## ordered CsSnCl1.5Br1.5 in Pmm2, -2.4% (001) biaxial strain
MS2 results
calculated min. direct gap: 0.641 eV
measured: unstrained CsSnCl1.5Br1.5 (alloy, Pm-3m): band gap = 2.26 eV (diffuse reflectance)

## sodium metathioborate in R3m
PBE results
calculated min. direct gap: 0.577 eV

## InGaAl2N4 in P3m1
AM05 results
calculated min. direct gap: 0.965 eV

## B2S2Te in I41md, -2.4% uniaxial strain along [110]
revPBE results
calculated min. direct gap: 1.698 eV

## InOF in Fddd, +1.5% biaxial strain in the (010) plane
HSE06@PBE results
calculated min. direct gap: 2.687 eV

## CsKTeCl6 in F-43m, +1.5% (111) biaxial strain
HSE06 results
calculated min. direct gap: 3.663 eV

## B1 sodium iodide
r2SCAN results
calculated min. direct gap: 4.449 eV
measured: band gap = 5.8 eV

## ordered Ge0.625Si0.375 in P3m1, at p = 6 GPa
PBE results
calculated min. direct gap: 0.458 eV